With r2SCAN+rVV10, we obtain for TiNiGe half-Heusler a cell volume per atom of 14.7 Å^3/atom. With mBEEF, we obtain for Pd2CuAl (Pmmm) a cell volume per atom of 13.4 Å^3/atom. Calculations on ordered MoSe1.5Te0.5 (P-1) with HSE06+D3(BJ) yield a cell volume per atom of 20.4 Å^3/atom. Calculations on Hf5TaAg2 (P-4m2) with GGA-PBEsol yield a cell volume per atom of 19.4 Å^3/atom. Calculations on Sb4Sc3BiSe6Te6 (Pm) with PET-OMAD-S+D3(BJ) (machine-learned potential) yield a cell volume per atom of 26.2 Å^3/atom. With PET-OMAD-S (machine-learned potential), we obtain for ordered CdPtSi0.5Ge0.5 (Pmc21) (remark: doubtful: it relaxed to a cell whose proportions differ from the given one's by over 8%) a cell volume per atom of 17.0 Å^3/atom. With GGA-PBEsol, we obtain for Sn6Te3Se2 (C2/m) a cell volume per atom of 28.5 Å^3/atom. Calculations on Hf2TiPtS8 (P2/m) with HSE06+D3 yield a cell volume per atom of 20.9 Å^3/atom. With r2SCAN+SOC, we obtain for ZrGe2 (P21/m) a cell volume per atom of 18.2 Å^3/atom. Experiment gives ZrGe2 (Cmcm) a volume of 17.78 Å³/atom (diffraction). Calculations on Be2Hf (P6/mmm) with GGA-PBEsol yield a cell volume per atom of 12.8 Å^3/atom. Calculations on Ta2TiMo5 (Fmmm) with GGA-PBEsol yield a cell volume per atom of 15.8 Å^3/atom. With r2SCAN+D4, we obtain for SrAu2SiSe4 (I222) a cell volume per atom of 26.2 Å^3/atom. With PET-OMat-S (machine-learned potential), we obtain for Cs3Rb2CuBi2 (R-3m) a cell volume per atom of 46.1 Å^3/atom. With GGA-PBEsol, we obtain for CuNiAl4Ru4 (P4/m) a cell volume per atom of 12.8 Å^3/atom. With GGA-PBEsol, we obtain for HfTiMoNi (F-43m) a cell volume per atom of 15.3 Å^3/atom. Calculations on Ti5VPd3 (Fmm2) with GGA-PBEsol yield a cell volume per atom of 15.2 Å^3/atom. With GGA-PBEsol, we obtain for TaRh2 (Cmcm) a cell volume per atom of 14.8 Å^3/atom. With HSE06 hybrid DFT, we obtain for InAl2As3 (Cmc21) a cell volume per atom of 24.6 Å^3/atom. Calculations on RbLi2F3 (I4/mmm) with GGA-PBEsol yield a cell volume per atom of 12.2 Å^3/atom. With r2SCAN+D4, we obtain for InGa2AsSb2 (Imm2) a cell volume per atom of 28.3 Å^3/atom. With r2SCAN meta-GGA, we obtain for LiAg2VS3Se (Cm) a cell volume per atom of 26.7 Å^3/atom. With PET-OMat-S (machine-learned potential), we obtain for Ca5Pd4Ag (P4/mmm) a cell volume per atom of 22.9 Å^3/atom. Calculations on ordered HgSe0.5S0.5 (Cm) with Stillinger-Weber (force field) yield a cell volume per atom of 26.6 Å^3/atom. Calculations on Be3ZnSeTe3 (Pmm2) with HSE06 hybrid DFT yield a cell volume per atom of 22.4 Å^3/atom. With r2SCAN meta-GGA, we obtain for MnPt5As (P4/mmm) a cell volume per atom of 15.8 Å^3/atom. With GGA-PBEsol, we obtain for Bi3AsSe2 (C2/c) a cell volume per atom of 26.9 Å^3/atom. Calculations on BaOsF6 (R-3m) with SevenNet-l3i5+D3(BJ) (machine-learned potential) yield a cell volume per atom of 15.3 Å^3/atom. With PET-MAD-S 1.6+D3(BJ) (machine-learned potential), we obtain for FeOCl-type zirconium nitride iodide a cell volume per atom of 24.1 Å^3/atom. Calculations on SnCd3TeSe3 (Fmm2) with PET-OMAD-S (machine-learned potential) yield a cell volume per atom of 24.4 Å^3/atom. Calculations on Mn3Co4Ga (I4/mmm) with GGA-PBEsol (remark: doubtful: it relaxed to a cell whose proportions differ from the given one's by over 8%) yield a cell volume per atom of 11.1 Å^3/atom. Calculations on TaPt2 (Pnma) with EAM (force field) (remark: doubtful: it relaxed to a cell whose proportions differ from the given one's by over 8%) yield a cell volume per atom of 16.5 Å^3/atom. In experiments on TaPt2 (Cmcm), the volume is 15.90 Å³/atom (diffraction). Calculations on WPt2Ni2 (C2/m) with r2SCAN meta-GGA yield a cell volume per atom of 13.4 Å^3/atom.